Computed values

monoclinic MoW3S4Te4 in Cm was studied in r2SCAN+rVV10, where its average electron effective mass equals 0.90 m_0.

A neutral Co vacancy defect (v_Co) (next to 11 Co and 1 Ni) in tetragonal NiCo8 in I4/mmm (27-atom host supercell) was studied in GGA-PBEsol, where its DOS within ~0.4 eV of E_F equals 1.130 states/eV per atom, its spin polarization ratio near the Fermi energy equals -63.47 %, its net spin magnetic moment per cell equals 40.02 Bohr magnetons and its maximum atom-resolved spin moment equals 1.768 Bohr magnetons.

A (11-20)-oriented surface of rhombohedral potassium hexafluoroarsenate in R-3m (slab thickness = 15.0 Å) was studied in GGA-PBEsol, where its E_vac − E_CBM equals 4.24 eV.

Within r²SCAN, Ni substituting for Au (9-fold site) in Sr3Mg4Au4 in Immm (1 in 12) is found to have a DOS within ~0.4 eV of E_F of 0.465 states/eV per atom.

Within r²SCAN, hexagonal BiSbSi3S9 in P63 is found to have a ΔH_f of -0.51 eV per atom.

A neutral Se vacancy (site 3 of 3) in In3GaSe3S in R3m (32-atom cell) was studied in r2SCAN+D4, where its calculated largest eigenvalue gap in the neighborhood of the Fermi level equals 0.641 eV and its calculated E_gap (HOMO-LUMO) equals 0.641 eV.

In experiments on CoUAs2 (P4/nmm), a = 3.962, c = 9.149 Å (diffraction). Within GGA-PBEsol, tetragonal CoUAs2 in P4/nmm is found to have an a-axis length of 3.912 Å and a lattice parameter c of 8.821 Å.

Within mTASK, In-site Cd (Cd_In) in monoclinic InCuMgTe3 in Cm (1 in every 6 substituted) is found to have a calculated largest eigenvalue gap in the neighborhood of the Fermi level of 1.420 eV and a calculated E_gap (HOMO-LUMO) of 0.000 eV.

Within GGA-PBEsol, a (001)-oriented surface of tetragonal NbZr4C4 in I4/m (slab thickness = 9.3 Å) is found to have a vacuum work function of 3.59 eV.

Within HISS, monoclinic AuPdBa4 in C2/c is found to have a calculated E_g of 0.00 eV.

Within HSE, a (100) film of SrScP (about 10 Å thick (on the ordered crystal's own axes)) is found to have a DOS within ~0.2 eV of E_F of 0.472 states/eV per atom.

Within r²SCAN, rhombohedral SnAu2Ba in R-3m is found to have a DOS within ~0.2 eV of E_F of 0.389 states/eV per atom and a mean carrier speed at the Fermi energy of 7.663 10⁵ m/s.

Within r²SCAN, a neutral Nb vacancy defect (v_Nb) (next to 2 Ge, 2 Nb, 6 Si and 2 Ti) in monoclinic Nb4Ti4Si5Ge3 in Pm (32-atom host supercell) is found to have an average outward displacement of the defect's nearest neighbors of -0.066 Å and a greatest distance moved by any host atom of 0.225 Å.

Within AM05, Zr-site Hf (Hf_Zr) in rhombohedral Zr2Mg3 in R-3m (1 in every 14 substituted) (remark: doubtful: it includes the strain energy of another functional's geometry) is found to have a substitution energy E_sub of 0.01 eV.

Within HSE, a neutral Hf vacancy defect (Va_Hf) (site 2 of 4) in triclinic TaHf4VC6 in P1 (relative to the pure elements, supercell of 36 atoms) (remark: doubtful: it includes the strain energy of another functional's geometry) is found to have a formation energy E_f of 7.73 eV.

Within r2SCAN+rVV10, rhombohedral Cr3Ta4C7 in R3 is found to have a DOS within ~0.4 eV of E_F of 0.265 states/eV per atom, a spin polarization ratio near the Fermi energy of 12.22 % and a maximum atom-resolved spin moment of 2.337 Bohr magnetons.